Computed values

Fe5 Sn1 [#164], (10-10) surface plane, 10.6-Å-thick slab | GGA-PBEsol | theoretical band gap: 0.0 eV
cesium selenide (Cs2Se), thin film exposing the (010) face, ~10 Å thick | HSE | theoretical band gap: 2.2 eV
W7Co6 [R-3m] | HSE | theoretical band gap: 0.0 eV
TiTaMo4 [Cmmm], (100) surface, 4.4 Å film | HSE | theoretical band gap: 0.0 eV
Ge1 Si1 Sn2 [#6], (010) surface plane, slab thickness 6.4 Å, H-passivated | HSE | theoretical band gap: 2.4 eV
Au3 Sn4, thin film exposing the (100) face, thickness t ≈ 8 Å (ordered-cell indices) | HSE | theoretical band gap: 0.0 eV
Al6 Co1 Ga2 [#71], (010) surface plane, 11.9-Å-thick slab | HSE | theoretical band gap: 0.0 eV
K2MgZrS4 [P2/m] | GW (G₀W₀@r2SCAN) | theoretical band gap: 2.7 eV
S5 Se1 Zn6 [#21] | optB88-vdW | theoretical band gap: 1.8 eV
Ge1 La1 P1 Ru2 [#107], (100) surface plane, 6.2-Å-thick slab | r²SCAN | theoretical band gap: 0.0 eV
Ba2ThS6 [P42/nmc] | HISS | theoretical band gap: 2.8 eV [experimental value: band gap = 2.46 eV (optical measurement)]
Hf2 N2 Zr1 [#160] | HSE12s | theoretical band gap: 0.0 eV
Cu2 Pt6 Zn1 [#69] | AM05 | theoretical band gap: 0.0 eV
As3 B1 Ga3 N1 [#8], (010) surface plane, 5.5-Å-thick slab | HSE | theoretical band gap: 0.8 eV
Au1 La2 [#62] | HSE | theoretical band gap: 0.0 eV
ScVB4 [P6/mmm], (11-20) surface, 9.1 Å film | HSE | theoretical band gap: 0.0 eV
Al3 Ta1 Ti2 [#65] | HSE | theoretical band gap: 0.0 eV
Al4 As1 In1 P2 Sb2 [#44] | HSE | theoretical band gap: 1.4 eV
Sb1 Sc1 Se2 Te1 [#8] | HSE06+D3(BJ) | theoretical band gap: 0.7 eV
Mo1 Nb1 W2 [#225], (110) surface plane, 6.7-Å-thick slab | r2SCAN+SOC | theoretical band gap: 0.0 eV
scheelite scandium vanadate, (001) surface plane, 7.9-Å-thick slab | HSE | theoretical band gap: 4.0 eV [experimental value: bulk ScVO4 (I41/amd): optical gap = 3.49 eV (77 K, lowest band of the luminescence excitation spectrum)]
Mo1 Nb2 W1 [#225] | HSE | theoretical band gap: 0.0 eV
Ta2 W3, thin film exposing the (001) face, film thickness ~8 Å, {100}-oriented with respect to the parent cubic axes | HSE12s | theoretical band gap: 0.0 eV
Ca4 Sn1 Zn3 [#166], (10-10) surface plane, 7.5-Å-thick slab | r²SCAN | theoretical band gap: 0.0 eV
Hf1 N2 Ti1 [#194], (11-20) surface plane, 7.7-Å-thick slab | HSE | theoretical band gap: 0.0 eV
BaInTaO5 [C2/c] | HSE12s | theoretical band gap: 4.5 eV
Ge1 In5, thin film exposing the (010) face, ~8 Å thick | LDA | theoretical band gap: 0.0 eV
TiMnRhGe, (110) film, about 13 Å thick, with Pb for the outermost Ge | HSEsol | theoretical band gap: 0.0 eV
Mo3 Ti4 [#12] | HISS | theoretical band gap: 0.0 eV
As1 Cd1 I1 Mg3 Se2 [#1] | r²SCAN | theoretical band gap: 2.1 eV
Br1 I2 La1 [#63] | HSE06+D3 | theoretical band gap: 3.3 eV
Mn1 Ni2 [#141], (001) surface plane, 21.5-Å-thick slab | HSEsol | theoretical band gap: 0.0 eV